Calculations on bcc W with r2SCAN meta-GGA yield a volume of 16 Å³ per atom. As measured, W (Im-3m) has a volume of 15.85 Å³/atom (298 K, diffraction).
With r2SCAN meta-GGA, we obtain for hcp Hf (remark: doubtful) a mean Fermi velocity of 4.256 10⁵ m/s.
With PBE0@PBE, we obtain for GaAlN₂ [R3m] a theoretical band gap of 4.7 eV.
Calculations on wurtzite HgS [P63mc] with HSEsol yield a theoretical smallest direct gap of 0.404 eV. Experiment gives HgS (cinnabar (alpha), P3121) a band gap of 2.1 eV (direct).
Calculations on ScAg₂Al [Fm3̄m] with PET-OMAD-S (machine-learned potential) yield a formation energy of -0.4 eV per atom.
Calculations on LaIn₃ [Pm3̄m] with PET-OMAD-S (machine-learned potential) yield a volume of 26 Å³ per atom.
Calculations on PtRh [R3̄m] with revPBE yield a formation energy of 0.0 eV per atom.
Calculations on hcp Mg (+4.5% biaxial strain parallel to (101̄0), zero out-of-plane strain) with EAM (force field) (remark: without LO-TO splitting) yield a highest zone-center phonon frequency of 202 cm⁻¹. When unstrained Mg (hcp, P63/mmc) is measured, the highest zone-centre phonon is 7.23 THz (290 K, Γ3+ mode, from force-constant fit to measured phonon data).